When CsInS2 [No. 5] is calculated with r²SCAN+rVV10, the total magnetic moment per atom is 0.00 μB/atom.
When a (1 1 0)-oriented LiMgZrAl surface [No. 216] is calculated with DFT-r2SCAN, the WF is 3.22 eV.
We ran DFT-PBEsol on a (20-21)-oriented δ-molybdenum mononitride surface [No. 186] and found that its surface formation energy is 2.55 J/m^2.
In experiments on MgO (Fm-3m), the band gap is 7.8 eV and the density is 3.58 g/cm³ (periclase, 298 K). We ran DFT-HSE06 on MgO (magnesia) and found that its computed smallest valence-to-conduction band separation at the same k-point is 6.56 eV, its density ρ is 3.61 g/cm^3 and its energy above the convex hull of competing phases is -1504 meV per atom.
When a (0 1 0)-oriented ZrGeSi surface [No. 63] is calculated with DFT-PBEsol, the surface formation energy is 1.40 J/m^2.
When BiHgO2Cl [P21/m] is calculated with r²SCAN+D4, the bulk elastic modulus is 43 GPa.
When a (0001)-oriented WSi2N4 surface [No. 194] is calculated with band alignment (HSE06, as a correction to r²SCAN+rVV10), the band-edge margin for hydrogen production at pH 7 with the HSE06 hybrid functional is 1.19 eV, the E(O₂/H₂O) − E_V (HSE06, pH 7) is 0.16 eV and the lower of the HER and OER driving forces at pH 7 for the most stable facet (HSE06) is 0.16 eV.
When a (1 0 0)-oriented rocksalt zirconium monophosphide surface is calculated with DFT-r2SCAN, the surface formation energy is 0.79 J/m^2.
We ran DFT-r2SCAN on Ag8Ru8O27 [No. 2] and found that its G-modulus is 28 GPa and its elastic modulus is 75 GPa.
When Li2BaBi4O12 [R-3] is calculated with r²SCAN+rVV10, the total magnetic moment per atom is 0.00 μB/atom.
We ran HSE06, as a correction to r²SCAN+rVV10 on the (131) surface of Na7AsS2 [Cmcm] and found that its HSE06 ionization potential is 2.96 eV and its HSE06 electron affinity of the most stable surface is 1.09 eV.
When Na7InCl8 [P4/mmm] is calculated with r²SCAN+rVV10, the G-modulus is 14 GPa and the elastic modulus is 36 GPa.
We ran r²SCAN for the defects, against the other code's G0W0 band edges on MgSi2B12 [No. 36] and found that its p-type limit of E_F − E_V(G0W0) is 1.00 eV and its n-type pinning energy below the G0W0 conduction band minimum is 1.06 eV.
We ran DFT-r2SCAN on a (0 0 1)-oriented AgHfTe surface [No. 129] (slab: large) and found that its H adsorption energy (r2SCAN) is -0.39 eV, its Cl adsorption energy (r2SCAN) is -1.78 eV and its E_ads(H) − E_ads(Cl) (r2SCAN) is 1.38 eV.
When Ta4CN3 [P63/mmc] is calculated with DFT-r2SCAN, the computed band-gap energy is 0.00 eV.
When Rh2(TeO3)3 [No. 176] is calculated with DFT-r2SCAN, the bulk elastic modulus is 35 GPa.